Computed values

At the r2SCAN meta-GGA level, VNiSb (I4/mmm) shows an atomic volume of 16 Å³ per atom.
At the r2SCAN meta-GGA level, Zn3MoO5 (P3) shows a maximum local magnetic moment of 1.30 Bohr magnetons, a magnetisation μ0M of 0.00 T, an absolute value of the spin polarization at EF of 0.00 % and an energy of the lowest non-ferromagnetic order relative to the ferromagnetic state of -17 meV per magnetic atom.
At the HSE06 hybrid DFT level, CuCa2NaS3 (No. 160) shows a computed minimum vertical gap between the valence and conduction bands of 2.52 eV.
According to r2SCAN+rVV10, Mn4BaCs2P4 (No. 139) has a bulk elastic modulus of 32 GPa.
According to r2SCAN+rVV10, IrPtBr7 (No. 2) has an atomic volume of 27 Å³ per atom.
According to r2SCAN+U+rVV10, InCoTeO5 (No. 4) has an atomic volume of 12 Å³ per atom.
At the r2SCAN+U level, Mo3O5 (No. 2) shows a density of 6.40 g cm⁻³ and a formation energy ΔEcp relative to the most competing phases of 68 meV atom⁻¹.
At the r2SCAN meta-GGA level, Ta6BiSb (Pm-3) shows a magnetic moment of 0.0 μB per atom.
At the r2SCAN meta-GGA level, Mn2Ti3N5 (C2/m) shows a computed VBM–CBM gap of 0.0 eV.
At the r2SCAN+rVV10 level, Zn4Sn5Sb6Te (F-43m) shows a bulk elastic modulus of 49 GPa.
According to r2SCAN+U, FeCs3I2Br3F (No. 7) has a ΔHf of -1.6 eV per atom.
At the r2SCAN meta-GGA level, ScGa2N3 (P3m1) (remark: the magnetic order is undecided) shows a magnetic moment of 0.0 μB per atom.
According to r2SCAN meta-GGA, PtSi2O6 (P21/c) has a ΔHf of -2.1 eV per atom.
According to r2SCAN meta-GGA, Ti2O (No. 136) has a magnetic moment of 0.0 μB per atom.
At the r2SCAN meta-GGA level, Mg2Ag2SiO5 (No. 40) shows a magnetic moment of 0.0 μB per atom.
According to r2SCAN+rVV10, PbCs2O3 (No. 63) has a ΔHf of -1.4 eV per atom.
According to diffusion Monte Carlo on cohesion (with LDA's fixed nodes), B3AsP2 (No. 44) has a DMC cohesive energy of 5.01 eV per atom.
At the r2SCAN meta-GGA level, FeMnSb (No. 186) shows an atomic volume of 16 Å³ per atom.
At the r2SCAN meta-GGA level, CoSr2N2 (110) (No. 139) shows an E_vac − E_VBM of 3.5 eV.
At the r2SCAN meta-GGA level, Ti5Cr4 (P-3m1) shows an atomic volume of 15 Å³ per atom.
At the r2SCAN+rVV10 level, PtSi2As4 (No. 147) shows a density of 6.18 g cm⁻³, a formation energy ΔEcp relative to the most competing phases of 74 meV atom⁻¹ and a cohesion energy of 4.25 eV per atom.
At the r2SCAN meta-GGA level, BiYLaSrSe6 (No. 14) shows an atomic volume of 28 Å³ per atom.
According to r2SCAN+rVV10, Cu4Mn2Ba3As2Te4 (109) (No. 139) has a surface energy per unit area of 0.5 J/m².
At the r2SCAN meta-GGA level, NaV3O6 (P-6) shows a density of 4.38 g cm⁻³, a formation energy ΔEcp relative to the most competing phases of 78 meV atom⁻¹, a cohesion energy of 5.74 eV per atom and a N(EF) of 0.24 per eV per atom.
In the lab, Bi2Se3 (R-3m) shows a bulk modulus of 32.9 GPa (powder, equation-of-state fit). At the r2SCAN+D4 level, Bi2Se3 (No. 227) shows a bulk elastic modulus of 8 GPa.
At the r2SCAN+U level, the (10-10) surface of SrMn3O4 (P63mc) shows a surface energy per unit area of 0.7 J/m².
At the r2SCAN meta-GGA level, Ni3V5Hf2 (No. 51) shows a density of 9.30 g cm⁻³, a formation energy ΔEcp relative to the most competing phases of 38 meV atom⁻¹, a cohesion energy of 5.23 eV per atom and a N(EF) of 0.80 per eV per atom.
According to r2SCAN meta-GGA, CaAs2Se4 (No. 7) has a ΔHf of -0.7 eV per atom.
Experimentally, Cr2P (Imm2) has a volume of 12.10 Å³/atom (diffraction). At the r2SCAN meta-GGA level, Cr2P (No. 62) shows an atomic volume of 13 Å³ per atom.
At the r2SCAN meta-GGA level, Mn4Fe3 (I4/mmm) shows a magnetic moment of 0.4 μB per atom.
According to r2SCAN+rVV10, Na2TeI6 (No. 14) has an atomic volume of 37 Å³ per atom.
At the a test of r2SCAN+U's magnetic order (no splitting calculated) level, Ni2MnO5B (No. 11) shows a mean altermagnetic spin-splitting energy calculated with the HSE06 hybrid functional of 0.000 eV.